DFT results

Q: What does r²SCAN give for AlIrNiZn (R3m, #160)?
A: The enthalpy of formation is -0.58 eV atom⁻¹.

Task: estimate the r²SCAN result for BaBeSi2O6 (P1).
Answer: enthalpy of formation -3.10 eV atom⁻¹

Q: What does r²SCAN+rVV10 give for BaFeGaSe<sub>4</sub> (P1, #1)?
A: The enthalpy of formation is -1.12 eV atom⁻¹.

Task: estimate the r²SCAN result for Li3PaO4 (I4/mmm).
Answer: ΔE for Li<sub>2</sub>O(s) release 0.35 eV per formula unit

Task: estimate the r²SCAN result for Be18Al2SiC11 (P-3m1).
Answer: energy relative to competing phases 18 meV per atom

Q: What does r²SCAN+U give for Bi<sub>2</sub>NiMnO<sub>6</sub> (bismuth nickel manganese oxide) (R-3, #148)?
A: The calculated E<sub>gap</sub> is 1.25 eV.

Task: estimate the r²SCAN result for Zr2Tl3Ge2Te2 (I4/mmm).
Answer: magnetic moment 0.00 μ_B/atom

Task: estimate the r²SCAN+rVV10 result for CaCl2-type calcium bromide (Pnnm, #58).
Answer: enthalpy of formation -2.29 eV atom⁻¹
In the lab, it shows a formation enthalpy of -161.3 kcal/mol.

Q: What does PBE give for rhabdophane-type lanthanum phosphate?
A: The enthalpy of formation is -3.01 eV atom⁻¹.
In experiments on LaPO4 (monoclinic, P21/c), the formation enthalpy is -1912.5 kJ/mol (298 K).

Task: estimate the r²SCAN result for Lu<sub>2</sub>O<sub>6</sub>SnSr (P2<sub>1</sub>, #4).
Answer: volumetric mass density 8.21 g/cm3, energy relative to competing phases 56 meV per atom and cohesive energy per atom 6.19 eV atom⁻¹

Q: What does r²SCAN give for LaNiAs (P-6m2)?
A: The volume per atom is 20.6 Å^3/atom.

Task: estimate the r²SCAN result for Al<sub>3</sub>OsReSi (P4/mmm, #123).
Answer: enthalpy of formation -0.55 eV atom⁻¹

Task: estimate the r²SCAN+U result for CoF<sub>3</sub> (cobalt trifluoride) (I4/mcm, #140).
Answer: volume per atom 13.8 Å^3/atom
When CoF3 (R-3c) is measured, the volume is 12.09 Å³/atom (diffraction).

Q: What does r²SCAN+U give for Al<sub>2</sub>MnO<sub>6</sub>Si (C2, #5)?
A: The enthalpy of formation is -2.99 eV atom⁻¹.

Task: estimate the r²SCAN+rVV10 result for 2H-LiNbSe<sub>2</sub>.
Answer: enthalpy of formation -1.22 eV atom⁻¹

Q: What does r²SCAN+U give for As<sub>2</sub>Co<sub>3</sub>O<sub>6</sub> (I-43m, #217)?
A: The calculated smallest direct band-gap energy E<sub>g</sub>,dir is 2.82 eV.